First-principles data

Q: What does HSE06 give for 15R-zinc(II) sulfide (R3m) (uniaxially strained by -0.75% along [0001])?
A: The calculated bandgap is 3.4 eV.
When unstrained ZnS (β, F-43m) is measured, the band gap is 3.6 eV (0 K).

Task: estimate the PET-OMAD-S (machine-learned potential) result for chalcopyrite magnesium silicon diphosphide (I-42d) (uniaxially strained by -0.5% along [100]).
Answer: cell volume per atom 21 Å^3/atom
In experiments on unstrained MgSiP2 (I-42d), the volume is 20.65 Å³/atom (diffraction).

Task: estimate the PBEsol result for Bi3SbV4O16 (P2) (+1.6% biaxial strain in the (100) plane, other dimensions held) (remark: doubtful).
Answer: mh* (harmonic average over directions) 1.313 m0

Task: estimate the r²SCAN+SOC result for La2Pd4Al3Si (P-4m2) ((100) plane strained biaxially by +2.4%).
Answer: electronic DOS in a window of about ±0.2 eV centered on the Fermi energy 0.592 states/eV per atom, strain energy 11.20 meV/atom and ⟨σ∥⟩ (tension positive) 3.886 GPa

Q: What does PBEsol give for Ta2HfVC3 (Cm)?
A: The reflectivity R(λ = 589 nm) is 51.91 %, the refractive index at 589 nm is 3.588 and the refractive index at 193 nm is 1.915.

Task: estimate the BEEF-vdW result for murdochite-type Mg6MnO8 (+1% strain along [001], no Poisson relaxation).
Answer: maximum local spin moment 2.821 μB, strain energy 0.623 meV/atom and applied uniaxial stress (σ > 0 for tension) 2.359 GPa

Q: What does r2SCAN give for chalcopyrite silver aluminum disulfide (I-42d) (shear strain of +1.5% between the [110] and [001] directions)?
A: The electron effective mass m* is 0.24 m0.

Q: What does PBEsol give for TaNb10 (C2/m) ((001) plane strained biaxially by +0.5%)?
A: The electronic DOS in a window of about ±0.4 eV centered on the Fermi energy is 1.385 states/eV per atom, the strain energy is 0.378 meV/atom and the ⟨σ∥⟩ (tension positive) is 0.973 GPa.

Task: estimate the PET-OMat-S (machine-learned potential) result for Zr4PSe5 (C2/m) (+0.8% biaxial strain in the (001) plane).
Answer: strain energy 1.155 meV/atom and ⟨σ∥⟩ (tension positive) 0.975 GPa

Q: What does PBEsol give for Ga2Al2B3Sb7 (R3m)?
A: The calculated bandgap is 0.0 eV.

Q: What does PBEsol give for InTlF6 (R-3) (fixed BiTlF6 cell) (remark: doubtful: it relaxed to a cell whose proportions differ from the given one's by over 8%)?
A: The calculated bandgap is 2.3 eV.

Task: estimate the HSE12s result for TiPdGe (P-62m) (+2.4% strain along [0001], no Poisson relaxation).
Answer: electronic DOS in a window of about ±0.2 eV centered on the Fermi energy 0.261 states/eV per atom, strain energy 5.968 meV/atom and applied uniaxial stress (σ > 0 for tension) 5.020 GPa

Task: estimate the AM05 result for Zn4Hg3Se3Te4 (R3m).
Answer: calculated bandgap 0.0 eV

Task: estimate the r2SCAN result for Li2ZnSiS2Te2 (C2).
Answer: cell volume per atom 23 Å^3/atom

Q: What does PBEsol give for AuAl (Cmmm)?
A: The density ρ is 11.22 g/cm^3, the ⟨dNN⟩ is 2.657 angstrom, the lattice constant a is 4.488 angstrom, the length of lattice vector b is 5.190 angstrom, the lattice constant c is 2.846 angstrom and the average nearest-neighbor distance at the 12-coordinate Al site is 2.918 angstrom.
When AuAl (distorted MnP (B31) type, P21/m) is measured, the density is 11 g/cm³ (X-ray density, Guinier X-ray diffraction).

Task: estimate the PET-OMat-S (machine-learned potential) result for Sr2Bi2O7 (C2/m).
Answer: cell volume per atom 20 Å^3/atom

Q: What does BEEF-vdW give for Sc2H2FBr3 (P3m1) (shear strain of +2.25% between the [11-20] and [0001] directions)?
A: The strain energy is 0.096 meV/atom and the τ is 0.070 GPa.

Task: estimate the HSE06 result for scheelite-type BaMoO4 (I41/a) (+1.5% biaxial strain in the (001) plane).
Answer: calculated bandgap 5.7 eV
As measured, unstrained BaMoO4 (I41/a) has a band gap of 4.43 eV (Urbach fit of absorption edge).

Task: estimate the HSE12s result for FeCoPd4Ni10 (C2/m).
Answer: calculated bandgap 0.0 eV

Task: estimate the r2SCAN result for Ca3SnSe4 (P4/mmm).
Answer: calculated Eg^dir 0.571 eV

Task: estimate the r²SCAN+rVV10 result for C4H12F4O2Te2Pb2 (P-1) (at 4.5 gigapascals).
Answer: electron effective mass m* 0.75 m0

Q: What does HSE03 give for B1 indium monophosphide (+2.4% strain along [110], no Poisson relaxation)?
A: The calculated bandgap is 0.0 eV.
Experimentally, unstrained InP (sphalerite, F-43m) has a band gap of 1.3 eV.

Q: What does r²SCAN+D3(BJ) give for MoF6 (molybdenum(VI) fluoride) (P-31m)?
A: The cell volume per atom is 14 Å^3/atom.
Measurements on MoF6 (Pnma) find a volume of 14.16 Å³/atom (diffraction).

Task: estimate the r2SCAN result for RhCo6 (C2/m) (+1.5% biaxial strain in the (001) plane, other dimensions held).
Answer: ⟨dNN⟩ 2.489 angstrom, minimum distance from Co to its nearest neighbors 2.468 angstrom and longest Co–neighbour distance in the first coordination sphere 2.595 angstrom

Task: estimate the HLE17 result for BaYb2NiO5 (Immm) (remark: 4f levels left out).
Answer: calculated bandgap 1.1 eV

Q: What does HSE06+D3 give for FeN3O3Br (P63mc) (at 1 GPa)?
A: The volume change is -7.908 %.

Q: What does HSE06+D3(BJ) give for C28H16S2 (P21/c) (remark: without LO-TO splitting)?
A: The top zone-centre optical mode is 3285 1/cm.

Task: estimate the CHGNet 0.3.0 (machine-learned potential) result for UAu2Sn (R-3m).
Answer: cell volume per atom 22 Å^3/atom
Experiment gives UAu2Sn (Fm-3m) a volume of 21.10 Å³/atom (diffraction).

Q: What does PET-OMAD-S (machine-learned potential) give for Pd3Au2Sn3 (R-3m)?
A: The VRH shear modulus G is 25.05 GPa, the Young's modulus (Voigt–Reuss–Hill average) is 70.03 GPa, the elastic constant C11 is 122.3 GPa, the elastic constant C12 is 91.30 GPa, the elastic constant C13 is 112.6 GPa and the elastic constant C33 is 222.9 GPa.

Task: estimate the HSE06 result for Cs2LiRhF6 (P-3m1) (+1% uniaxial strain along [11-20]) (remark: doubtful).
Answer: electron effective mass m* 5.78 m0

Task: estimate the mTASK result for C8H6N2S6 (P21/c) (at 1 GPa).
Answer: mh* (harmonic average over directions) 1.152 m0

Task: estimate the r2SCAN result for H3Se2 (P1) (at 2 gigapascals).
Answer: electron effective mass m* 0.39 m0